First-principles data

MoV₂N (C2/m) by HSE06 → average DOS within approximately ±0.2 eV of the Fermi level 0.495 states/eV per atom, mean Fermi velocity ⟨vF⟩ 5.125 10⁵ m/s
SrCu (R-3m), -3% uniaxial strain along [0001], other dimensions held by r2SCAN → average DOS within approximately ±0.2 eV of the Fermi level 0.537 states/eV per atom, mean Fermi velocity ⟨vF⟩ 5.076 10⁵ m/s, ΔE vs. the undeformed cell 3.427 meV per atom, uniaxial stress (+ tensile, − compressive) -1.198 GPa
IrB (Immm) by HISS → average DOS within approximately ±0.2 eV of the Fermi level 0.251 states/eV per atom, mean Fermi velocity ⟨vF⟩ 6.948 10⁵ m/s
ZrTi2TaN4 (P2/m) by HSE06 → average DOS within approximately ±0.2 eV of the Fermi level 0.381 states/eV per atom
L12 Fe₃Ga by vdW-DF-cx → average DOS within approximately ±0.2 eV of the Fermi level 0.568 states/eV per atom, mean Fermi velocity ⟨vF⟩ 2.671 10⁵ m/s, spin polarization near the Fermi level -5.84 %, maximum local spin moment 2.305 μ_B [measured: Fe3Ga (Fm-3m): ordered moment = 1.7 μB (for Fe)]
PdAuAgIn (I-4m2) by r2SCAN+rVV10 → average DOS within approximately ±0.2 eV of the Fermi level 0.350 states/eV per atom, mean Fermi velocity ⟨vF⟩ 10.31 10⁵ m/s
HfPtCu2 (P4/mmm) by BEEF-vdW → average DOS within approximately ±0.2 eV of the Fermi level 0.958 states/eV per atom, mean Fermi velocity ⟨vF⟩ 3.068 10⁵ m/s
NbWVC₃ (Cm) by r2SCAN+SOC → average DOS within approximately ±0.2 eV of the Fermi level 0.572 states/eV per atom
Nb₂IrCu (P4/mmm), in the Nb₂IrPd lattice by MS2 → average DOS within approximately ±0.2 eV of the Fermi level 0.893 states/eV per atom, mean Fermi velocity ⟨vF⟩ 4.445 10⁵ m/s
La₂NiGa (Amm2) by OFR2 → average DOS within approximately ±0.2 eV of the Fermi level 1.018 states/eV per atom, mean Fermi velocity ⟨vF⟩ 2.647 10⁵ m/s
L12 NbRh₃, -3% biaxial (111) strain at constant perpendicular cell length by HSE06 → average DOS within approximately ±0.2 eV of the Fermi level 0.338 states/eV per atom, mean Fermi velocity ⟨vF⟩ 7.378 10⁵ m/s, ΔE vs. the undeformed cell 63.79 meV per atom, avg. in-plane stress (+ = tension) -25.96 GPa
Ti₂TaRh₃ (P4/mmm) by vdW-DF3-opt1 → average DOS within approximately ±0.2 eV of the Fermi level 0.988 states/eV per atom